First-principles data

We ran PBE+D3 on the Si₃GeSn₂(112̄0) surface (P3m1) (6.2-Å-thick slab passivated with hydrogen) and found that its calculated minimum direct band gap is 1.489 eV.
When the In₂Al₂S₅O(100) surface (C2) (film thickness 13.6 Å) is calculated with r²SCAN, the calculated minimum direct band gap is 1.360 eV.
When the ordered Hf₀.₅Zr₀.₅Se₂(010) surface (P2₁/m) (film thickness 7.9 Å) is calculated with GLLB-SC, the calculated minimum direct band gap is 1.699 eV.
Measurements on bulk Bi2Te2Se (kawazulite, rhombohedral tetradymite-type, R-3m) find a band gap of 0.3 eV (single crystal, 295 K, infrared reflectance with Kramers-Kronig analysis). We ran PBE+D4 on a nanosheet of Bi₂Te₂Se (R3̄m) (number of layers: 3) and found that its calculated minimum direct band gap is 0.388 eV.
Experimentally, Mg0.5Zn0.5O (alloy, P63mc) has a band gap of 4.5 eV (film). We ran PBE0@PBE on ordered Mg₀.₅Zn₀.₅O (R3̄m) and found that its calculated minimum direct band gap is 5.251 eV.
We ran PBE on the YSc₃InN₅(010) surface (Imm2) (film thickness 4.6 Å) and found that its calculated minimum direct band gap is 1.067 eV.
When a nanosheet of ordered InSe₀.₅S₀.₅ (P3̄m1) (1 monolayer) is calculated with PBE+D3, the calculated minimum direct band gap is 1.788 eV.
When Ga0.8Al0.2As (alloy, F-43m) is measured, the band gap is 1.76 eV (film, low temperature, -400 mV bias, photocurrent onset). We ran HSE06@PBE on the ordered Ga₀.₈Al₀.₂As(010) surface (Cm) (film thickness 6.0 Å) and found that its calculated minimum direct band gap is 1.316 eV.
When ordered GeS₀.₅Te₀.₅ (Cm) is calculated with PBE0@PBE, the calculated minimum direct band gap is 1.234 eV.
We ran HSE06@PBE on a (112̄0)-oriented film of ordered Mg₀.₅Zn₀.₅Se (thickness ≈ 10 Å) and found that its calculated minimum direct band gap is 3.269 eV.
In experiments on bulk SiO2 (P42/mnm), the optical gap is 8.75 eV (single crystal, 290 K, optical absorption threshold). When the (001) surface of alpha-cristobalite SiO2 (P41212) (7.1 Å film) is calculated with r2SCAN+D4, the calculated minimum direct band gap is 4.126 eV.
Measurements on bulk GaAs (F-43m) find a band gap of 1.42 eV (300 K, bulk). We ran PBEsol on the zinc-blende gallium monoarsenide(110) surface (F4̄3m) (film thickness 14.3 Å) and found that its calculated minimum direct band gap is 0.963 eV.
Experimentally, bulk BiSbSe2Te (alloy, R-3m) has a band gap of 0.16 eV (300 K, onset of infrared transmittance). We ran TPSS on a nanosheet of BiSbSe₂Te (R3m) (number of layers: 2) and found that its calculated minimum direct band gap is 0.633 eV.
When Zn₂AsBr (R3m) is calculated with HSE06, the calculated minimum direct band gap is 0.291 eV.
We ran HSE06@PBE on the CsTlClI(110) surface (P4mm) (film thickness 14.1 Å) and found that its calculated minimum direct band gap is 3.708 eV.
When bulk AlP (phase not stated) is measured, the smallest direct gap is 3.62 eV (77 K). We ran BLYP on the 2H-aluminum monophosphide(101̄0) surface (film thickness 10.0 Å) and found that its calculated minimum direct band gap is 2.094 eV.
We ran HSEsol on HfSi₂C₃ (Cmc2₁) and found that its calculated minimum direct band gap is 0.895 eV.
When bulk Ta2O5 (Amm2) is measured, the band gap is 4.0 eV (powder, diffuse reflectance). We ran PBE0@PBE on a (010)-oriented surface of Ta₂O₅ (ditantalum pentoxide) (Cmmm) (film thickness 12.9 Å) and found that its calculated minimum direct band gap is 4.510 eV.
We ran HSE03 on a nanosheet of ordered In₀.₇₅Ga₀.₂₅Se (Pm) (number of layers: 2) and found that its calculated minimum direct band gap is 1.659 eV.
Experimentally, bulk MgSiP2 (chalcopyrite, I-42d) has a band gap of 2.34 eV (UV-vis-NIR transmittance). When a (010)-oriented surface of MgSiP₂ (magnesium silicon diphosphide) (Pna2₁) (film thickness 4.0 Å) is calculated with LDA, the calculated minimum direct band gap is 1.674 eV.
Experiment gives bulk MgO (rock-salt, Fm-3m) a band gap of 8.0 eV (approximate value). When the h-magnesium monoxide(0001) surface (P6₃/mmc) (film thickness 8.5 Å) is calculated with PBEsol, the calculated minimum direct band gap is 3.437 eV.
When ordered In₀.₅Ga₀.₅S (P6₃mc) is calculated with optB88-vdW, the calculated minimum direct band gap is 1.035 eV.
When the AlBNP(112̄0) surface (P3m1) (film thickness 11.1 Å) is calculated with HSE06@PBE, the calculated minimum direct band gap is 2.320 eV.
We ran PBE0@PBE on ordered Cd₀.₅Zn₀.₅F₂ (Cmmm) and found that its calculated minimum direct band gap is 6.195 eV.
In the lab, HgS (F-43m) shows an optical gap of 0.54 eV (film, absorption edge from transmission and reflection). When the zinc-blende mercury(II) sulfide(110) surface (film thickness 18.7 Å) is calculated with HSE06, the calculated minimum direct band gap is 0.984 eV.
Experimentally, bulk InP (F-43m) has a band gap of 1.35 eV (300 K). When the (110) surface of zinc-blende InP (F-43m) (6.3 Å film) is calculated with HSE06@PBE, the calculated minimum direct band gap is 1.784 eV.
We ran PBEsol on the (100) surface of GeSiO4 (Cmmm) (12.1 Å film) and found that its calculated minimum direct band gap is 2.857 eV.
We ran HSE06@PBE on the ordered In₀.₅Al₀.₅Sb(112̄0) surface (R3m) (film thickness 4.5 Å) and found that its calculated minimum direct band gap is 1.937 eV.
When a (100)-oriented film of BaHCl (barium hydride chloride) (~9 Å thick, outermost Ba replaced by Ca) is calculated with LAK, the calculated minimum direct band gap is 4.594 eV.
We ran RPBE on ordered InTe₀.₅S₀.₅ (Pmn2₁) and found that its calculated minimum direct band gap is 1.250 eV.
When Li₃GaAl₂O₆ (C2/m) is calculated with PBE0@PBE, the calculated minimum direct band gap is 7.949 eV.
When a nanosheet of ordered SnS₀.₅Se₁.₅ (Pm) (number of layers: 2) is calculated with HSE06@PBE, the calculated minimum direct band gap is 1.462 eV.